Computed values

Calculations on YScAlN3 (space group Imm2) (+3.6% uniaxial strain along [001]) with r2SCAN meta-GGA yield a distance from Y to its farthest first-shell neighbor of 2.436 angstrom and a mean lateral strain ε<sub>lat</sub> of -0.743 %.
With DFT (PBE), we obtain for monoclinic SnI<sub>2</sub> (space group C2/m) a computed energy band gap of 1.68 eV. Experiment gives SnI2 (layered 2H-PbI2 type (1T) monolayer, P-3m1) a band gap of 2.94 eV (monolayer, film, scanning tunnelling spectroscopy).
Calculations on rhombohedral In<sub>7</sub>P<sub>5</sub>As<sub>2</sub> (space group R3m) (uniaxially strained by +1.2% along [0001]) with DFT (PBEsol) yield a mean lateral strain ε<sub>lat</sub> of -0.270 %.
Calculations on orthorhombic CsHgSbSe<sub>3</sub> (space group Cmc2<sub>1</sub>) ((100)-plane biaxial strain: -1%) with DFT-LDA yield a directional harmonic mean hole mass ⟨1/m<sub>h</sub>*⟩⁻¹ of 0.403 mₑ, an E<sub>strain</sub> of 0.827 meV per atom and a mean in-plane stress σ<sub>∥</sub> (positive = tensile) of -0.420 GPa.